## Rb2Te5 (space group C2/m)
r2SCAN+rVV10 results
V/N: 38.9 Å3/atom

## Ga$_2$Au$_2$Sb (space group P6$_3$/mmc), (10$\bar{1}$0) surface
DFT-r2SCAN results
vacuum work function: 4.46 eV

## ScZr2Sb (space group P42/mmc), (212) surface
r2SCAN+rVV10 results
γ$_{surf}$: 1.48 J m⁻²

## Ba4O3 (space group R-3m)
r2SCAN+rVV10 results
heat of formation: -2.38 eV/atom

## monoclinic Mo$_9$O$_{26}$ (space group P2/c), (20$\bar{1}$) surface
DFT-r2SCAN results
γ$_{surf}$: 0.78 J m⁻²

## Y3Cu2Ga3 (space group Cmcm), (010) surface
RPBE results
E$_{ad}$ of H using RPBE: -0.31 eV

## ordered In$_{0.5}$GaAl$_{0.5}$O$_3$ (space group C2/c), (010) surface
DFT-r2SCAN results
γ$_{surf}$: 1.34 J m⁻²

## MoTa$_2$C$_3$ (space group Immm), (130) surface
DFT-r2SCAN results
γ$_{surf}$: 1.49 J m⁻²

## inverse spinel SnZn$_2$O$_4$ (space group Imma), Br interstitial defect (Br$_{i}$)
DFT-r2SCAN results
V(host + one Br atom) − V(host): 31.5 Å3
change in total cell magnetisation on addition of one bromine atom: 0.00 μB

## Ag$_3$PdLi (space group C2/c)
r2SCAN+rVV10 results
heat of formation: -0.14 eV/atom

## brownmillerite Sr2In2O5 (space group Ima2)
DFT-r2SCAN results
remark: no self-trapped carrier was found
self-trapping energy of the electron polaron: 0.00 eV

## T2-Al$_2$MgC$_2$
HSEsol results
calculated min. direct gap: 3.82 eV
crystallographic density D$_x$: 3.03 g cm⁻³
energy above the lowest-energy combination of other phases: -21 meV atom⁻¹

## Sc$_7$Y$_8$SbO$_{24}$ (space group P$\bar{1}$)
r2SCAN0 results
magnetic moment: 0.00 μ_B/atom

## LiZnBO3 (space group Cc)
DFT-HSE06 results
calculated min. direct gap: 5.93 eV
crystallographic density D$_x$: 3.65 g cm⁻³
energy above the lowest-energy combination of other phases: 13 meV atom⁻¹

## Sr2TiO4 (space group Pbam)
DFT-HSE06 results
calculated bandgap: 4.27 eV
measured: Sr2TiO4 (Ruddlesden-Popper n=1 layered perovskite, tetragonal, I4/mmm): band gap 3.33 eV (powder, UV-Vis diffuse reflectance)

## Mg2GeSe4 (space group Pnma)
evGW0 from r2SCAN results
lowest direct quasiparticle bandgap at the evGW₀ level: 3.34 eV
measured: band gap 2.02 eV (orthorhombic, single crystal)

## Ba2O(SO4) (space group P21/c)
DFT-r2SCAN results
V/N: 17.7 Å3/atom

## Sn$_3$GeO$_5$ (space group P2$_1$), Li at the Sn position (LiSn)
the study of a defect (r2SCAN, against HSE06's band edges, with one trapped carrier's self-interaction removed) results
defect formation energy at mid-gap under the most favorable growth conditions: -0.09 eV

## BiSb$_2$Se$_2$ (space group C2/m)
r2SCAN+D4 results
magnetic moment: 0.00 μ_B/atom

## Cu2S (space group P43212)
r2SCAN+rVV10 results
magnetic moment: 0.00 μ_B/atom

## Fe$_4$LuB (space group P6/mmm), (10$\bar{1}$1) surface
DFT-r2SCAN results
vacuum work function: 3.70 eV

## Nb$_3$B$_2$ (space group P4/mbm), dilute Ni impurity
DFT-r2SCAN results
enthalpy of dissolution per Ni atom: 0.68 eV
ΔH$_{sol}$(Ni) at saturation: 1.14 eV
volume change per Ni solute atom: 6.8 Å3

## YFeSi2 (space group P21/m), (001) surface
DFT-r2SCAN results
γ$_{surf}$: 1.59 J m⁻²

## Pd$_2$YSr (space group P4/mmm), (001) surface
r2SCAN+rVV10 results
γ$_{surf}$: 0.93 J m⁻²